Calculated properties

GGA-PBE predicts that Li2AgAl3O6 in C2/m, No. 12 ((001)-plane biaxial strain: -2.4%) has a CBM effective mass of 0.47 m₀.

r2SCAN+rVV10 predicts that Sr2HfTiO6 in Pmm2, No. 25 (+3% biaxial strain in (010), no Poisson relaxation) (remark: doubtful) has a harmonic average of the effective mass of holes over crystal directions of 1.401 m₀.

PET-MAD-S 1.6 (machine-learned potential) predicts that AuCu3-type lanthanum tristannide (uniaxial strain ∥ [001]: +2.25%) has a ΔE vs. the undeformed cell of 1.849 meV atom⁻¹ and a uniaxial stress (tension positive) of 0.893 GPa.

GGA-PBEsol predicts that Li2PtH4 in I4/mmm has a heat of formation of -0.4 eV atom⁻¹.

LDA gives PtSb2 in P31m (on the lattice of PtBi2) a calculated E_gap of 0.0 eV. When unstrained PtSb2 (pyrite, Pa-3) is measured, the band gap is 0.1 eV (indirect, optical absorption).

LDA predicts that half-Heusler MgNiBi in F-43m has a calculated E_gap of 0.0 eV.

revPBE gives Ce2ZrO6 in P-3m1, No. 164 ((0001)-plane biaxial strain: +1.6%) a calculated E_gap of 1.7 eV.

r²SCAN predicts that Pb2HfTiO6 in P4mm, No. 99 ((100)-plane biaxial strain: +1.5%) has a harmonic average of the effective mass of holes over crystal directions of 0.577 m₀, a ΔE vs. the undeformed cell of 4.142 meV atom⁻¹ and a mean in-plane stress (negative in compression) of 3.172 GPa.

GGA-PBE gives Na2S in P63/mmc a crystal density of 2.078 g cm⁻³, a mean nearest-neighbour distance of 2.847 Å, a unit cell dimension a of 4.659 Å, a length of lattice vector c of 6.634 Å and a minimum Na–neighbor distance d_min of 2.690 Å. As measured, Na2S (Fm-3m) has a density of 1.856 g/cm³ (293 K).

Stillinger-Weber (force field) gives Cd2ZnS2Se in I-4m2, No. 119 ((001)-plane biaxial strain: +1%) a mean atomic volume of 24 Å3/atom.

B3LYP gives Cd2SeTe in R3m, No. 160 a calculated E_gap of 1.2 eV.

vdW-DF predicts that KCNTe in Pbcm, No. 57 has an aggregate shear-wave velocity V_S of 1.398 km/s and an elastic-constant Debye temperature T_D of 153.4 K.

GGA-PBE gives YB6 in Pm-3m a mean atomic volume of 10 Å3/atom.

PET-OMat-S (machine-learned potential) gives Co2PtSi6 in Immm, No. 71 ((100)-plane biaxial strain: -0.75%) a mean atomic volume of 14 Å3/atom.

r²SCAN predicts that hcp nickel in P63/mmc, No. 194 has a mean atomic volume of 11 Å3/atom. In experiments on Ni (Fm-3m), the volume is 10.94 Å³/atom (293 K, diffraction).

GW (G₀W₀@PBE) predicts that Ge5STe4 in Cm (+2.4% biaxial strain in the (001) plane) has a calculated min. direct gap of 0.923 eV.

r²SCAN gives SiC (silicon carbide) in R-3m, No. 166 (remark: without LO-TO splitting) an ω_max(Γ) of 878 cm⁻¹. When SiC (3-layer polytype, F-43m) is measured, the highest zone-centre phonon is 795 cm⁻¹ (Raman).

PBE0@PBE predicts that β-quartz germanium dioxide has a calculated E_gap of 5.6 eV. Experiment gives GeO2 (rutile, P42/mnm) a band gap of 4.68 eV.

r²SCAN gives SnSiGe2 in I-42d, No. 122 (remark: doubtful) a CBM effective mass of 0.26 m₀.

GGA-PBE predicts that Ca2Ge (dicalcium germanide) in Fm-3m, No. 225 ((001)-plane biaxial strain: +1.5%) (remark: doubtful) has an ε_∞ (isotropic average) of 12.41.

PBE+U gives Sr4LaMn5O13 in Pm a heat of formation of -2.7 eV atom⁻¹.

GGA-PBEsol predicts that Cu3TaSe2Te2 in Cmm2 has a mean atomic volume of 24 Å3/atom.

GGA-PBEsol predicts that HfSn3O8 in I-42m, No. 121 (at 2.5 GPa) has a harmonic average of the effective mass of holes over crystal directions of 2.005 m₀.

r2SCAN+D3(BJ) predicts that InGaPSb in P3m1, No. 156 has a mean atomic volume of 27 Å3/atom.